| crystal | symmetry | case | method | result | expt. |
|---|---|---|---|---|---|
| Al6AsP2Sb3 | Pmm2 | - | DFT-PBEsol | average distance d_avg from P to the 4 nearest atoms 2.419 Å | - |
| ordered Hf0.25Ti0.75 | P63/mmc | (0001)-oriented surface, 7.0 Å film | PET-OMat-S (machine-learned potential) | surface energy 1.72 J/m^2 | - |
| WIrO4 | Cmmm | (010) surface, 13.4 Å film | DFT-PBEsol | mean density of states in a window of roughly ±0.2 eV centred on EF 0.355 states/eV per atom | - |
| monoclinic As2Te3 | - | 2D sheet, 2 layers | optB86b-vdW | calculated direct band gap 0.646 eV | bulk As2Te3 (C2/m): band gap 1.0 eV (298 K) |
| Si2N2O | Cmc21 | - | SevenNet-l3i5 (machine-learned potential) | volume 12.2 Å³/atom | volume 11.82 Å³/atom (diffraction) |
| HfPtSi2 | Pmc21 | (010)-oriented surface, 13.6 Å film | DFT-PBE | mean nearest-neighbor separation 2.548 Å; film thickness (nucleus to nucleus) 12.69 Å; closest atom–atom distance 2.464 Å | - |
| NiW | P4/mmm | - | DFT-PBE | calculated band gap 0.00 eV | - |
| PdTe2 | Pa-3 | - | DFT-HSE06 | calculated band gap 0.00 eV | PdTe2 (P-3m1): band gap 0 eV (a metal, no gap) |